DFT results

HfCuZn in P-6m2 by WC+SOC => density of states N(E) averaged over approximately EF ± 0.2 eV 0.668 states/eV per atom, avg. Fermi velocity vF 4.574 10⁵ m/s
Au2HgSnTe4 in I-42m by r²SCAN+SOC => density of states N(E) averaged over approximately EF ± 0.2 eV 0.104 states/eV per atom
Li2TaNbO6 in Amm2, (001)-plane biaxial strain: +0.5% by revPBE0+SOC => calculated band gap 5.87 eV
hafnium(III) nitride in P63/mmc by GGA-PBEsol => density of states N(E) averaged over approximately EF ± 0.4 eV 0.242 states/eV per atom, directionally averaged bare plasma frequency 5.474 eV, free-carrier plasma energy in the ab plane 3.810 eV, Drude plasma energy ħω_p along the c axis 7.800 eV, bulk resistivity × MFP, directional mean 12.35 10⁻¹⁶ Ω m², product of resistivity and electron mean free path in the ab plane 27.16 10⁻¹⁶ Ω m²; vs lab value: HfN (Fm-3m): plasma energy = 7.3 eV (film, 295 K, Drude-Lorentz fit to published optical spectra), plasma energy = 8.01 eV (film, 295 K, Drude-Lorentz fit to published optical spectra), plasma energy = 8.09 eV (film, 295 K, Drude-Lorentz fit to published optical spectra)
CsGaPH in P3m1 by GGA-PBEsol => volume 22.3 Å³ per atom
ZrTi5Te4 in Cmmm by r²SCAN+D3(BJ)-ATM => density of states N(E) averaged over approximately EF ± 0.4 eV 0.688 states/eV per atom, mixing enthalpy with respect to I4/mmm Zr3Te2 and I4/mmm Ti3Te2 21.37 meV atom⁻¹
Sr4PoS3 in Pm-3m by GGA-PBEsol => conduction-band effective mass 0.37 m_0
Pb2SeTe in Pmm2, +2.4% uniaxial strain along [010] by DFT-LDA => E_strain 6.567 meV atom⁻¹, uniaxial stress (+ tensile, − compressive) 2.807 GPa
elemental rhodium in R-3m by MEAM (force field) => volume 13.7 Å³ per atom; vs lab value: Rh (Fm-3m): volume = 13.75 Å³/atom (diffraction)
Co7Al in Fm-3m, -0.75% [001] uniaxial strain by MEAM (force field) => E_strain 0.233 meV atom⁻¹, uniaxial stress (+ tensile, − compressive) -0.827 GPa
hexagonal close-packed argon by GW (G₀W₀@r²SCAN) => calculated lowest direct bandgap 13.60 eV; vs lab value: Ar (Fm-3m): band gap = 14.2 eV (exciton series limit in absorption and reflection)
Ag2ZnSiO4 in I-4 by HSE => formation energy from the elements -1.51 eV/atom
TiNi5 in Cmmm, -1% uniaxial strain along [001] by MEAM (force field) => E_strain 0.709 meV atom⁻¹, uniaxial stress (+ tensile, − compressive) -1.962 GPa
ScGaAl2N4 in R3m by r²SCAN => unit-cell parameter a 3.193 angstrom, unit-cell edge length c 31.70 angstrom, density 3.999 g/cm^3, average nearest-neighbor distance ⟨dNN⟩ 1.929 angstrom, smallest first-neighbour distance of scandium 2.026 angstrom, longest Sc–X distance (X = first-shell neighbor) 2.129 angstrom
Al5AsSb4 in I-4 by HSE => calculated band gap 1.81 eV
Ti2Rh2BiAs in P-4m2 by GGA-PBEsol (remark: doubtful) => ⟨ε∞⟩ 20.73, n∞ (orientational average) 4.553
La3Ge in Pm-3m by GGA-PBEsol => bulk elastic modulus 51 GPa
Sr2ScTaO6 in P4/mmm by SevenNet-0 (machine-learned potential) => formation energy from the elements -3.21 eV/atom
CaY2Ru in P4/mmm by rMS-RPBEl => volume 29.1 Å³ per atom
KIrS2 in R3m by PET-OMAD-S+D3(BJ) (machine-learned potential) => formation energy from the elements -0.90 eV/atom
In2PtAg in P4/mmm by r²SCAN => volume 18.9 Å³ per atom
PtSe6Br2 in P-1 by SG4 => reciprocal of the direction-averaged inverse hole effective mass 0.857 m_0
HfZrMn4 in F-43m by GGA-PBEsol => density of states N(E) averaged over approximately EF ± 0.2 eV 1.074 states/eV per atom, spin polarization ratio near the Fermi energy 36.75 %, arithmetic mean of the Voigt and Reuss shear moduli 55.82 GPa, polycrystalline Young's modulus (Hill) 153.6 GPa, elastic tensor component C11 281.8 GPa, elastic tensor component C12 168.5 GPa
Mg2Al2Te4Se in P-3m1, +0.5% [1-100] uniaxial strain by vdW-DF2 => E_strain 0.118 meV atom⁻¹, uniaxial stress (+ tensile, − compressive) 0.235 GPa